First-principles data

BaPbHf2O6 [Pmm2]
functional: MACE-MPA-0 (machine-learned potential)
formation energy: -3.1 eV/atom

CdPbSSe [R3m]
functional: GGA-PBEsol
remark: doubtful
mean electronic relative permittivity: 14.58
long-wavelength refractive index (mean over directions): 3.819

TaNb2Mo2W6 [Cm]
functional: GGA-PBEsol
volume: 16 Å³/atom

Cu3AgO4 [Cmmm]
functional: r²SCAN
density: 6.459 g/cm³
mean distance to the nearest neighbour: 1.934 Å
lattice constant a: 5.721 Å
lattice constant b: 10.65 Å
lattice constant c: 3.058 Å

LaPtGa2 [Cmmm], -4.5% biaxial strain in the (010) plane
functional: r²SCAN
volume: 20 Å³/atom

calcium bromide chloride [Cmmm]
functional: PET-MAD-S 1.6 (machine-learned potential)
volume: 31 Å³/atom

sulfur [I4/mmm], 2 GPa
functional: optB88-vdW
volume: 21 Å³/atom
experiment: S (Fddd) at ambient pressure: volume = 26.15 Å³/atom (293 K, diffraction)

MgZrNi₂ [P4/mmm], ordered, space group P4/mmm, 67% unlike pairs
functional: r²SCAN
density of states within about 0.4 eV of the Fermi level: 0.707 states/eV per atom